DFT results

## Rb4TeHI (I4mm)
HSE06 results
volume: 41.7 Å³ per atom

## 3R-WSe2 (R3m)
r²SCAN+rVV10 results
volume: 20.7 Å³ per atom
experimental value: WSe2 (P63/mmc): volume 20.26 Å³/atom (diffraction)

## Ti2Pt2Ni2InAl (P-4m2)
vdW-DF3-opt2 results
volume: 14.7 Å³ per atom

## ordered Rb0.5Na0.5H (Amm2)
PBEsol results
volume: 20.0 Å³ per atom

## NaAcPb2SeS3 (Immm)
r2SCAN results
density: 6.294 g/cm³
mean distance to the nearest neighbour: 2.988 Å
lattice constant a: 5.994 Å
lattice constant b: 6.094 Å
lattice constant c: 12.13 Å
mean distance from S to its 6 nearest neighbours: 3.020 Å

## LaRuIrB2 (I-4m2), on the lattice of LaRuCoB2
r2SCAN results
resistivity from phonons at 300 K (in the basal plane): 21.88 μΩ cm
resistivity from phonons at 300 K (along c): 29.99 μΩ cm
electron-phonon coupling constant λ: 0.456
electrons' mean free path at 300 K: 7.198 nm

## MgPd2O3 (Immm)
optB88-vdW results
density of states within about 0.4 eV of the Fermi level: 0.481 states/eV per atom

## Mg6TeS5 (Cm)
B1WC results
calculated band gap: 3.42 eV

## CsAlSi (P63/mmc)
r2SCAN results
calculated smallest direct gap: 0.394 eV

## Ti2Al (P63/mmc)
vdW-DF3-opt2 results
calculated band gap: 0.00 eV

## RbAuSeS (Pmc21)
DD-r²SCANH results
calculated band gap: 2.23 eV

## La3ZnIn2 (P4/mmm), (001) biaxial strain, ε = +2.25%
PBEsol results
density of states within about 0.2 eV of the Fermi level: 0.910 states/eV per atom
energy relative to the unstrained cell: 4.196 meV/atom
mean in-plane stress, positive in tension: 1.072 GPa

## In3GaSe3S (R3m), under an applied pressure of 2 GPa
PET-OMat-S+D3(BJ) (machine-learned potential) results
lowest optical phonon at the zone centre (negative if imaginary): 22.26 cm⁻¹

## Pb2TeBrCl (C2/m)
r²SCAN+rVV10 results
density: 6.525 g/cm³
mean distance to the nearest neighbour: 3.007 Å
lattice constant a: 19.36 Å
lattice constant b: 4.495 Å
lattice constant c: 7.769 Å
β of the conventional cell: 98.36 °

## RbY2TlTe4 (P-6m2)
PBEsol results
formation energy: -1.21 eV per atom

## TiTe (Pnma)
r2SCAN results
volume: 21.6 Å³ per atom
experimental value: TiTe (P63/mmc): volume 20.34 Å³/atom (diffraction)

## LiNbOsSi (F-43m)
N12 results
formation energy: -0.58 eV per atom

## HfSe2I2 (C2/m)
HSE06+D3 results
volume: 32.9 Å³ per atom

## BaRaPdO3 (C2/c)
HISS results
volume: 17.9 Å³ per atom

## cubic zinc(II) selenide, +2.25% shear deformation between [110] and [001]
GLLB-SC results
calculated band gap: 2.19 eV
experimental value: unstrained ZnSe (sphalerite, F-43m): band gap 2.58 eV (at Γ)

## In2GaAlO6 (P-6m2), (0001) biaxial strain, ε = +0.8%
r2SCAN results
energy relative to the unstrained cell: 1.517 meV/atom
mean in-plane stress, positive in tension: 2.618 GPa

## HfPb (Cmcm)
PET-MAD-S 1.6 (machine-learned potential) results
lowest optical phonon at the zone centre (negative if imaginary): 38.18 cm⁻¹

## Ti4C2SbTe (P-6m2)
PET-OMat-S (machine-learned potential) results
bulk modulus: 135 GPa

## rhombohedral lanthanum orthoferrite
LAK results
calculated band gap: 0.32 eV